* Hf2Si6C5Ge3 in P3m1: DFT (PBE) atomic volume 14.7 A^3/atom
* AlTaSe$_{4}$ in #109: DFT (PBEsol) atomic volume 22.8 A^3/atom
* VTaSiN in #160, 1.5 GPa: PET-MAD-S 1.6 (machine-learned potential) (remark: doubtful: it relaxed to a cell whose proportions differ from the given one's by over 8%) atomic volume 11.9 A^3/atom
* HfTiGeSi$_{3}$ in #5: PET-OMAD-S (machine-learned potential) atomic volume 15.3 A^3/atom
* InCl in #221: PET-MAD-S 1.6 (machine-learned potential) atomic volume 27.7 A^3/atom [measured: InCl (P213): volume 29.56 Å³/atom (diffraction)]
* TiMoSe$_{4}$ in #187, 6 GPa: optB88-vdW atomic volume 19.8 A^3/atom
* Al$_{2}$InGaO$_{6}$ in #146, 6 GPa: PET-OMAD-S (machine-learned potential) atomic volume 9.6 A^3/atom
* BaSrTi$_{2}$O$_{6}$ in #8: rigid-ion Morse (force field) (remark: doubtful) atomic volume 12.4 A^3/atom
* thortveitite (Sc$_{2}$Si$_{2}$O$_{7}$) in #12, biaxial ε$_{∥}$ = +2%, (001) plane: PET-OMAD-S (machine-learned potential) atomic volume 11.7 A^3/atom [measured: unstrained Sc2Si2O7 (C2/m): volume 11.47 Å³/atom (diffraction)]
* GaAlP2 in P-4m2, +2.4% biaxial strain in the (110) plane: rSCAN atomic volume 21.0 A^3/atom
* MnFe2Ni3 in P2/m, +2% biaxial strain in the (001) plane: DFT (PBE) atomic volume 11.9 A^3/atom
* TiO$_{2}$ in #180: CHGNet 0.3.0 (machine-learned potential) atomic volume 20.2 A^3/atom [measured: TiO2 (P42/mnm): volume 10.38 Å³/atom (diffraction)]